DFT results

orthorhombic intermetallic PtNiCuAl (Pmmm, #47) was studied in r²SCAN, where its lattice constant a equals 3.516 Å, its lattice constant b equals 3.757 Å and its lattice constant c equals 3.803 Å.
Within r²SCAN, a Pd(Pt) center in cubic intermetallic MgScPtCu (F4̄3m, #216) (1 out of 8) is found to have a lattice constant a of 6.398 Å, a mean distance from the doped site to its 8 nearest neighbours of 2.781 Å and a change in volume per atom of 0.131 %.
A Ni(Rh) center in hexagonal intermetallic WRh₃ (P6₃/mmc, #194) (1 out of 18) was studied in GGA-PBEsol, where its lattice constant a equals 5.425 Å, its lattice constant c equals 4.317 Å, its mean distance from the doped site to its 12 nearest neighbours equals 2.670 Å and its change in volume per atom equals -0.798 %.
Within r²SCAN, triclinic Na₂Ti₆O₁₃ (sodium titanium oxide) (P1̄, #2) is found to have a lattice constant a of 3.727 Å, a lattice constant b of 7.778 Å and a lattice constant c of 9.204 Å.
A H(O) center (site 1 of 5) in monoclinic NaBaScSi₂O₇ (P2₁/m, #11) (1 out of 14) was studied in HSE, where its lattice constant a equals 6.964 Å, its lattice constant b equals 5.635 Å, its lattice constant c equals 8.992 Å, its mean distance from the doped site to its 2 nearest neighbours equals 1.875 Å and its change in volume per atom equals 1.669 %.
Pd substituting for Rh in CrFe4Rh (F-43m) (1 in 4) was studied in GGA-PBEsol (remark: doubtful), where its lattice constant a equals 6.523 Å, its mean distance from the doped site to its 16 nearest neighbours equals 2.744 Å and its change in volume per atom equals 0.636 %.
elpasolite Rb₂NaVF₆ was studied in GGA-PBEsol, where its lattice constant a equals 8.436 Å. Experimentally, it has a = 8.468 Å.
Within r²SCAN, tetragonal intermetallic MgPd₄Zn₂Ga (P4/mmm, #123) is found to have a lattice constant a of 4.073 Å and a lattice constant c of 6.968 Å.
Within HSE, triclinic In₂CrMnO₆ (indium chromium manganese oxide) (P1, #1) is found to have a lattice constant a of 5.156 Å, a lattice constant b of 5.282 Å and a lattice constant c of 5.420 Å.
A Bi(P) center in chalcopyrite MgGeP₂ (1 out of 20) was studied in HSE, where its lattice constant a equals 5.798 Å, its lattice constant c equals 10.70 Å, its mean distance from the doped site to its 4 nearest neighbours equals 2.723 Å and its change in volume per atom equals 2.035 %.
A Si(Ga) center (site 3 of 4) in orthorhombic In₃Ga₅P₈ (indium gallium phosphide) (Fmm2, #42) (10% Si substitution) was studied in r²SCAN, where its lattice constant a equals 7.987 Å, its lattice constant b equals 7.968 Å, its lattice constant c equals 22.21 Å, its mean distance from the doped site to its 4 nearest neighbours equals 2.293 Å and its change in volume per atom equals -0.265 %.
Ga substituting for Zn (6-fold site) in Cu2ZnO4 (R3m) (1 in 4) was studied in r²SCAN, where its lattice constant a equals 5.861 Å, its lattice constant c equals 14.25 Å, its mean distance from the doped site to its 6 nearest neighbours equals 1.979 Å and its change in volume per atom equals -0.298 %.
A Se(O) center (site 3 of 5) in triclinic CaGe₂O₅ (P1̄, #2) (5% Se substitution) was studied in HSE, where its lattice constant a equals 5.506 Å, its lattice constant b equals 5.626 Å, its lattice constant c equals 6.954 Å, its mean distance from the doped site to its 2 nearest neighbours equals 2.351 Å and its change in volume per atom equals 4.744 %.
Within r²SCAN, a Nb(Mo) center in hexagonal Mo₂CSi (P6̄m2, #187) (1 out of 18) is found to have a lattice constant a of 2.982 Å, a lattice constant c of 6.524 Å, a mean distance from the doped site to its 3 nearest neighbours of 2.237 Å and a change in volume per atom of 0.639 %.
Within HSE, In substituting for Ga in Y3GaS6 (Cmc21) (1 in 4) is found to have a lattice constant a of 10.68 Å, a lattice constant b of 13.31 Å, a lattice constant c of 6.480 Å, a mean distance from the doped site to its 4 nearest neighbours of 2.449 Å and a change in volume per atom of 0.801 %.
orthorhombic Mn₂HfWO₈ (manganese hafnium tungsten oxide) (Cmmm, #65) was studied in GGA-PBEsol (remark: not the ground state), where its lattice constant a equals 6.487 Å, its lattice constant b equals 6.977 Å and its lattice constant c equals 5.971 Å.